Zr5Re24 (I-43m): calculated and measured properties

Volume. Calculations give 15.93 Å³/atom with r²SCAN. Experiment gives 15.47 Å³/atom (diffraction).

Band gap. Calculations give 0.00 eV with r²SCAN. Experiment gives 0 eV (α-Mn type (χ phase), a metal, no gap).